the barium strontium hafnium oxide BaSrHf₂O₆ (space group Imm2, no. 44) was studied in hybrid DFT (HSE06), where its calculated energy band gap equals 5.48 eV.
Within r2SCAN+rVV10, berndtite (SnS₂) (space group P3̄m1, no. 164) (under biaxial strain of +1% in the (0001) plane) is found to have a lowest zone-center optical phonon frequency (negative if imaginary) of 206.1 cm^-1.
Within SevenNet-0 (machine-learned potential), the lutetium vanadium germanide LuVGe₄ (space group F222, no. 22) (remark: without LO-TO splitting) is found to have a top zone-centre optical mode of 214 cm^-1.
Within DFT (PBEsol), Fe₃Ni intermetallic (space group Pm3̄m, no. 221) (using the Fe₃Pd cell parameters) is found to have a total magnetic moment per atom of 2.16 μ_B/atom.
In the lab, unstrained TiRh (P4/mmm) shows a volume of 14.95 Å³/atom (diffraction). Within DFT (r2SCAN), TiRh (space group P4/mmm) (+2.4% biaxial strain in the (001) plane) is found to have a cell volume per atom of 14.9 Å³/atom.
the zinc ruthenium phosphide ZnRuP₂ (space group R3m, no. 160) (under biaxial strain of +1.6% in the (0001) plane) was studied in DFT (PBEsol), where its lattice strain Δd/d0 of the (0001) planes equals -1.694 %.
Within RPBE, rhombohedral BiAlO₃ (under biaxial strain of -3% in the (0001) plane) is found to have a hole conductivity effective mass (directional harmonic mean) of 1.786 m0.
Within HSE06+D3(BJ)-ATM, the yttrium indium aluminum nitride Y₆InAlN₈ (space group C2/m, no. 12) is found to have a calculated lowest direct band-gap energy E_dir of 1.795 eV.
Within DFT (PBEsol), the hafnium vanadium oxide HfVO₄ (space group Pc, no. 7) (+1.5% (010) biaxial strain, out-of-plane dimension fixed) is found to have a total magnetic moment per atom of 0.17 μ_B/atom.
Within PW91, the lutetium yttrium aluminum oxide LuYAl₂O₆ (space group R32, no. 155) is found to have a calculated energy band gap of 5.30 eV.
Measurements on MnGeO3 (orthopyroxene (enstatite type), Pbca) find a density of 4.777 g/cm³ (X-ray lattice constants). MnGeO3 (space group R3c) was studied in DFT (PBE), where its unit-cell parameter a equals 5.197 angstrom, its unit-cell edge length c equals 13.32 angstrom, its theoretical density equals 5.615 g/cc, its average nearest-neighbor distance ⟨dNN⟩ equals 1.946 angstrom, its shortest center-to-vertex distance in the O coordination polyhedron equals 1.911 angstrom and its longest center-to-vertex distance in the O coordination polyhedron equals 2.308 angstrom.
Within DFT (PBE), CdHgSTe (space group Pmm2, no. 25) (under biaxial strain of +1% in the (001) plane) is found to have a unit-cell parameter a of 4.510 angstrom, a cell parameter along the b axis of 4.520 angstrom, a unit-cell edge length c of 12.31 angstrom, a theoretical density of 6.255 g/cc, an average nearest-neighbor distance ⟨dNN⟩ of 2.707 angstrom and a shortest center-to-vertex distance in the S coordination polyhedron of 2.608 angstrom.
pyrite-type OsS2 (space group Pa-3) was studied in DFT (PBE), where its bulk modulus B equals 195 GPa.
Within DFT-LDA, the scandium aluminum telluride ScAlTe₃ (space group P3m1, no. 156) is found to have a calculated energy band gap of 0.25 eV.
Within PET-OMat-S (machine-learned potential), ordered W₀.₅Mo₀.₅O₃ (space group P4/nmm, no. 129) (under biaxial strain of -3% in the (001) plane) is found to have a strain-induced change in total energy of 31.41 meV atom⁻¹ and a ⟨σ∥⟩ (tension positive) of -10.67 GPa.
the yttrium indium gallium oxide YIn₂GaO₆ (space group R3, no. 146) (using the BiIn₂GaO₆ cell parameters) was studied in PET-MAD-S 1.6 (machine-learned potential), where its stiffness matrix element C44 equals 60.91 GPa.
GeSi₂O₆ (space group C2, no. 5) (+1.5% uniaxial deformation along [010]) was studied in rigid-ion Morse (force field), where its strain-induced change in total energy equals 0.594 meV atom⁻¹ and its longitudinal stress in uniaxial tension (+) or compression (−) equals 0.923 GPa.
AlSc2Ga3N6 (space group P3m1) (-1% uniaxial strain along [0001]) was studied in DFT (PBEsol), where its calculated energy band gap equals 1.34 eV.
MgZn5Se3Te3 (space group P3m1) was studied in PET-OMat-S (machine-learned potential), where its isotropic shear modulus μ (Hill approximation) equals 20.21 GPa, its aggregate Young's modulus Y (VRH) equals 52.73 GPa, its stiffness matrix element C11 equals 75.32 GPa, its stiffness matrix element C12 equals 34.81 GPa, its stiffness matrix element C13 equals 24.15 GPa and its stiffness matrix element C33 equals 88.40 GPa.
Within DFT (PBEsol), a two-dimensional crystal of ordered ZrSe₁.₅S₀.₅ (in-plane εxx = εyy = +1.5%) is found to have a hole conductivity effective mass (directional harmonic mean) of 0.182 m0, a strain-induced change in total energy of 4.426 meV atom⁻¹ and an average in-plane stress (tensile positive) of 1.188 N/m.
cubic perovskite BaNbO₃ was studied in DFT (PBEsol) (remark: doubtful), where its density of electronic states g(E) within roughly 0.2 eV on either side of the Fermi level equals 0.243 states/eV per atom.
ordered Cd₀.₅Zn₀.₅S (space group R3m, no. 160) was studied in DFT (PBE) (remark: doubtful: it includes the strain energy of another functional's geometry), where its energy difference ΔE with respect to the P6̄m2 phase equals -164.6 meV atom⁻¹.
lonsdaleite Ge (+1.5% (0001) biaxial strain, out-of-plane dimension fixed) was studied in DFT (PBEsol), where its average nearest-neighbor distance ⟨dNN⟩ equals 2.485 angstrom, its shortest center-to-vertex distance in the Ge coordination polyhedron equals 2.485 angstrom and its longest center-to-vertex distance in the Ge coordination polyhedron equals 2.487 angstrom.
WVO4 (space group Cmmm) (-2% uniaxial strain along [100]) was studied in DFT (PBE), where its density of electronic states g(E) within roughly 0.4 eV on either side of the Fermi level equals 0.525 states/eV per atom and its maximum site-projected spin moment equals 1.643 μ_B.